First-principles data

## 2H-aluminium nitride
the RPA on formation and cohesion (on r2SCAN's orbitals) results
ΔEf^RPA: -1.61 eV per atom
RPA cohesive energy: 5.61 eV per atom
measured: formation enthalpy = -318 kJ/mol (298 K, Kubaschewski thermochemical tables), cohesive energy = 5.8 eV per atom (wurtzite)

## tetragonal KN3 [I4/mcm]
the RPA on formation and cohesion (on r2SCAN's orbitals) results
ΔEf^RPA: -0.02 eV per atom
measured: formation enthalpy = -0.33 kcal/mol

## LaMg2H7 [P41212]
the RPA on formation and cohesion (on r2SCAN's orbitals) results
ΔEf^RPA: -0.40 eV per atom

## C15b Ni5Zr
the RPA on formation and cohesion (on r2SCAN's orbitals) results
remark: from hcp Zr
ΔEf^RPA: -0.284 eV per atom
measured: formation enthalpy = -209.9 kJ/mol (powder, calorimetry)

## Ca3AsP2 [P-62m]
the RPA on formation and cohesion (on r2SCAN's orbitals) results
remark: from grey As
ΔEf^RPA: -1.20 eV per atom

## SrAl2Sb2O7 [R-3]
the RPA on formation and cohesion (on r2SCAN's orbitals) results
ΔEf^RPA: -2.58 eV per atom
RPA cohesive energy: 5.13 eV per atom

## CuPN2 [I-42d]
the RPA on formation and cohesion (on r2SCAN's orbitals) results
ΔEf^RPA: -0.21 eV per atom
RPA cohesive energy: 4.24 eV per atom

## BaN2Ti [P4/nmm, no. 129]
the RPA on formation and cohesion (on r2SCAN's orbitals) results
remark: from hcp Ti
ΔEf^RPA: -1.38 eV per atom

## Co4Ge6Sc [I-42m, no. 121]
the RPA on formation and cohesion (on r2SCAN's orbitals) results
remark: from ferromagnetic hcp Co
ΔEf^RPA: -0.28 eV per atom

## As5Fe12 [R32, no. 155]
the RPA on formation and cohesion (on r2SCAN's orbitals) results
remark: from grey As
ΔEf^RPA: -0.091 eV per atom

## Li2MgGeTe4 [I-4]
the RPA on formation and cohesion (on r2SCAN's orbitals) results
ΔEf^RPA: -0.75 eV per atom
RPA cohesive energy: 2.87 eV per atom

## BH3Li [P2_1/c, no. 14]
the RPA on formation and cohesion (on r2SCAN's orbitals) results
ΔEf^RPA: -0.342 eV per atom
RPA cohesive energy: 3.14 eV per atom